{"compound": "SrTaNO2", "space_group": "Ima2", "system": "-1.5% biaxial strain in the (001) plane", "method": "HSE06", "lattice parameter a [Å]": 5.625, "lattice parameter b [Å]": 5.651, "lattice parameter c [Å]": 8.050, "density [g/cm^3]": 8.167, "mean nearest-neighbor separation [Å]": 2.096, "minimum first-shell coordination distance d_min of Sr [Å]": 2.554}
{"compound": "Ti5Cu6Al", "space_group": "Immm, no. 71", "system": "+1.6% isotropic strain within the (010) plane", "method": "r²SCAN", "lattice parameter a [Å]": 4.266, "lattice parameter b [Å]": 6.297, "lattice parameter c [Å]": 12.67, "density [g/cm^3]": 6.320, "mean nearest-neighbor separation [Å]": 2.562, "minimum first-shell coordination distance d_min of Ti [Å]": 2.580}
{"compound": "BaSrHgGe", "space_group": "F-43m, no. 216", "method": "r²SCAN", "lattice parameter a [Å]": 8.006, "density [g/cm^3]": 6.448, "mean nearest-neighbor separation [Å]": 3.467}
{"compound": "RhIn3", "space_group": "P42/mnm, no. 136", "system": "under 6 GPa", "method": "r²SCAN", "lattice parameter a [Å]": 6.932, "lattice parameter c [Å]": 6.982, "density [g/cm^3]": 8.857, "mean nearest-neighbor separation [Å]": 2.617, "minimum first-shell coordination distance d_min of In [Å]": 2.613, "distance from In to its farthest first-shell neighbor [Å]": 2.722, "measured": "RhIn3 (P42/mnm) at ambient pressure: a = 6.983, c = 7.111 Å (single crystal, single-crystal XRD)"}
{"compound": "PNO2F6", "space_group": "C2/m, no. 12", "method": "HSE06+D3", "lattice parameter a [Å]": 8.730, "lattice parameter b [Å]": 5.681, "lattice parameter c [Å]": 4.904, "density [g/cm^3]": 2.608, "mean nearest-neighbor separation [Å]": 1.465, "lattice parameter β (conventional cell) [deg]": 91.09}
{"compound": "NbSnPtS6", "space_group": "P3m1, no. 156", "system": "under 2 GPa", "method": "r²SCAN+rVV10", "lattice parameter a [Å]": 3.514, "lattice parameter c [Å]": 16.46, "density [g/cm^3]": 5.652, "mean nearest-neighbor separation [Å]": 2.468, "minimum first-shell coordination distance d_min of S [Å]": 2.377, "distance from S to its farthest first-shell neighbor [Å]": 2.529}
{"compound": "Cu3Au-type MnPt3", "method": "r²SCAN", "lattice parameter a [Å]": 3.912, "density [g/cm^3]": 17.75, "mean nearest-neighbor separation [Å]": 2.766, "measured": "a = 3.9 Å (cP4)"}
{"compound": "Zr3NiO", "space_group": "Cmcm, no. 63", "system": "-1% uniaxial deformation along [100]", "method": "r²SCAN", "lattice parameter a [Å]": 3.302, "lattice parameter b [Å]": 10.98, "lattice parameter c [Å]": 8.809, "density [g/cm^3]": 7.243, "mean nearest-neighbor separation [Å]": 2.361, "minimum first-shell coordination distance d_min of Ni [Å]": 2.644}
{"compound": "orthorhombic MnCoSi", "method": "r²SCAN", "lattice parameter a [Å]": 5.765, "lattice parameter b [Å]": 3.705, "lattice parameter c [Å]": 6.748, "density [g/cm^3]": 6.540, "mean nearest-neighbor separation [Å]": 2.344, "minimum first-shell coordination distance d_min of Si [Å]": 2.244, "measured": "a = 5.819, b = 3.691, c = 6.853 Å (diffraction, on the paper's own axes)"}
{"compound": "Ge5S2Se2Te", "space_group": "C2/m", "method": "r²SCAN", "lattice parameter a [Å]": 12.62, "lattice parameter b [Å]": 5.653, "lattice parameter c [Å]": 8.916, "density [g/cm^3]": 5.203, "mean nearest-neighbor separation [Å]": 2.550, "lattice parameter β (conventional cell) [deg]": 134.3}
{"compound": "MnPd11", "space_group": "Immm, no. 71", "system": "-1.6% isotropic strain within the (001) plane", "method": "PBEsol", "remark": "not the ground state", "lattice parameter a [Å]": 3.803, "lattice parameter b [Å]": 7.622, "lattice parameter c [Å]": 11.87, "density [g/cm^3]": 11.84, "mean nearest-neighbor separation [Å]": 2.681, "minimum first-shell coordination distance d_min of Pd [Å]": 2.654}
{"compound": "Hf7AlC2N2", "space_group": "Pmm2, no. 25", "system": "+3% isotropic strain within the (001) plane", "method": "r²SCAN", "lattice parameter a [Å]": 3.365, "lattice parameter b [Å]": 7.812, "lattice parameter c [Å]": 7.243, "density [g/cm^3]": 11.59, "mean nearest-neighbor separation [Å]": 2.195, "minimum first-shell coordination distance d_min of Al [Å]": 1.990}
{"compound": "TiZnGa", "space_group": "P63/mmc, no. 194", "method": "r²SCAN", "lattice parameter a [Å]": 4.203, "lattice parameter c [Å]": 5.906, "density [g/cm^3]": 6.726, "mean nearest-neighbor separation [Å]": 2.564}
{"compound": "MnV5B8", "space_group": "C2, no. 5", "system": "-1.5% isotropic strain within the (100) plane", "method": "PBEsol", "lattice parameter a [Å]": 4.210, "lattice parameter b [Å]": 12.87, "lattice parameter c [Å]": 4.128, "density [g/cm^3]": 5.881, "mean nearest-neighbor separation [Å]": 1.916, "minimum first-shell coordination distance d_min of B [Å]": 1.705}
{"compound": "Sc2FeCo3", "space_group": "R-3m, no. 166", "method": "r²SCAN", "lattice parameter a [Å]": 4.969, "lattice parameter c [Å]": 11.70, "density [g/cm^3]": 6.422, "mean nearest-neighbor separation [Å]": 2.552}
{"compound": "MgV2O2F8", "space_group": "C2/m, no. 12", "system": "+2% isotropic strain within the (001) plane", "method": "HSE06+D3", "lattice parameter a [Å]": 8.692, "lattice parameter b [Å]": 6.538, "lattice parameter c [Å]": 7.550, "density [g/cm^3]": 2.711, "mean nearest-neighbor separation [Å]": 1.755, "minimum first-shell coordination distance d_min of O [Å]": 1.544}
{"compound": "CuRuAl2", "space_group": "P4/mmm, no. 123", "method": "r²SCAN", "lattice parameter a [Å]": 3.016, "lattice parameter c [Å]": 17.33, "density [g/cm^3]": 6.905, "mean nearest-neighbor separation [Å]": 2.542}
{"compound": "BaAg2ZnSn", "space_group": "Imm2, no. 44", "method": "r²SCAN", "lattice parameter a [Å]": 4.670, "lattice parameter b [Å]": 4.743, "lattice parameter c [Å]": 11.24, "density [g/cm^3]": 7.165, "mean nearest-neighbor separation [Å]": 2.860}
{"compound": "In2SnSe", "space_group": "Fdd2, no. 43", "method": "r²SCAN", "lattice parameter a [Å]": 9.025, "lattice parameter b [Å]": 9.029, "lattice parameter c [Å]": 13.03, "density [g/cm^3]": 5.347, "mean nearest-neighbor separation [Å]": 2.779}
{"compound": "Hf6Co4Cu5Au", "space_group": "Amm2, no. 38", "system": "-0.8% uniaxial deformation along [001]", "method": "r²SCAN", "lattice parameter a [Å]": 6.371, "lattice parameter b [Å]": 11.68, "lattice parameter c [Å]": 6.639, "density [g/cm^3]": 12.24, "mean nearest-neighbor separation [Å]": 2.557, "minimum first-shell coordination distance d_min of Hf [Å]": 2.540}
{"compound": "Fe2Ir4Ni3", "space_group": "C2/m, no. 12", "method": "PBEsol", "remark": "not the ground state", "lattice parameter a [Å]": 8.009, "lattice parameter b [Å]": 3.696, "lattice parameter c [Å]": 7.723, "density [g/cm^3]": 15.97, "mean nearest-neighbor separation [Å]": 2.541, "lattice parameter β (conventional cell) [deg]": 106.0}
{"compound": "SrZrFe4Ge4", "space_group": "C2/m, no. 12", "system": "non-spin-polarized", "method": "PBEsol", "lattice parameter a [Å]": 11.00, "lattice parameter b [Å]": 4.139, "lattice parameter c [Å]": 7.388, "density [g/cm^3]": 7.339, "mean nearest-neighbor separation [Å]": 2.414}
{"compound": "Hg2GeSiAs4", "space_group": "C2, no. 5", "method": "PBEsol", "lattice parameter a [Å]": 8.369, "lattice parameter b [Å]": 11.24, "lattice parameter c [Å]": 5.918, "density [g/cm^3]": 6.763, "mean nearest-neighbor separation [Å]": 2.452}
{"compound": "RuNi2Al3", "space_group": "P-3m1, no. 164", "system": "+1.5% isotropic strain within the (11-20) plane", "method": "r²SCAN", "lattice parameter a [Å]": 4.141, "lattice parameter c [Å]": 5.127, "density [g/cm^3]": 6.619, "mean nearest-neighbor separation [Å]": 2.494, "minimum first-shell coordination distance d_min of Ni [Å]": 2.479, "distance from Ni to its farthest first-shell neighbor [Å]": 2.574}
{"compound": "TlRuCrO6", "space_group": "P312, no. 149", "method": "r²SCAN", "lattice parameter a [Å]": 5.086, "lattice parameter c [Å]": 4.705, "density [g/cm^3]": 7.144, "mean nearest-neighbor separation [Å]": 1.960}
{"compound": "PtNiAl2", "space_group": "Fm-3m, no. 225", "method": "r²SCAN", "lattice parameter a [Å]": 5.946, "density [g/cm^3]": 9.723, "mean nearest-neighbor separation [Å]": 2.575}
{"compound": "GaAl2N3", "space_group": "Imm2", "method": "r²SCAN", "lattice parameter a [Å]": 3.122, "lattice parameter b [Å]": 9.364, "lattice parameter c [Å]": 4.409, "density [g/cm^3]": 4.270, "mean nearest-neighbor separation [Å]": 1.896}
{"compound": "Ni8N", "space_group": "Fm-3m", "method": "PBEsol", "lattice parameter a [Å]": 7.119, "density [g/cm^3]": 8.902, "mean nearest-neighbor separation [Å]": 1.984, "minimum first-shell coordination distance d_min of N [Å]": 1.832, "distance from N to its farthest first-shell neighbor [Å]": 1.832, "measured": "Ni8N (Fm-3m): a = 7.25 Å (film, electron diffraction)"}
{"compound": "MgZnO2", "space_group": "C2/m, no. 12", "system": "-3% isotropic strain within the (001) plane", "method": "r²SCAN", "lattice parameter a [Å]": 19.06, "lattice parameter b [Å]": 2.908, "lattice parameter c [Å]": 5.292, "density [g/cm^3]": 5.534, "mean nearest-neighbor separation [Å]": 2.068, "minimum first-shell coordination distance d_min of Zn [Å]": 2.082}
{"compound": "Zr2CoNiSi2", "space_group": "C2/m, no. 12", "system": "-1.5% uniaxial deformation along [100]", "method": "r²SCAN", "lattice parameter a [Å]": 9.484, "lattice parameter b [Å]": 3.623, "lattice parameter c [Å]": 5.091, "density [g/cm^3]": 6.763, "mean nearest-neighbor separation [Å]": 2.459, "minimum first-shell coordination distance d_min of Co [Å]": 2.326}
{"compound": "Sc4Ni6SnGe3", "space_group": "Pm, no. 6", "system": "under 1.5 GPa", "method": "r²SCAN", "lattice parameter a [Å]": 7.279, "lattice parameter b [Å]": 4.173, "lattice parameter c [Å]": 7.376, "density [g/cm^3]": 6.824, "mean nearest-neighbor separation [Å]": 2.526, "minimum first-shell coordination distance d_min of Sc [Å]": 2.466}
{"compound": "A15 V3Pt", "system": "under 3 GPa", "method": "r²SCAN", "lattice parameter a [Å]": 4.768, "density [g/cm^3]": 10.66, "mean nearest-neighbor separation [Å]": 2.454, "minimum first-shell coordination distance d_min of Pt [Å]": 2.666, "distance from Pt to its farthest first-shell neighbor [Å]": 2.666, "relative change in volume ΔV/V_0 [%]": -1.235, "measured": "V3Pt (A15, Pm-3n) at ambient pressure: a = 4.814 Å"}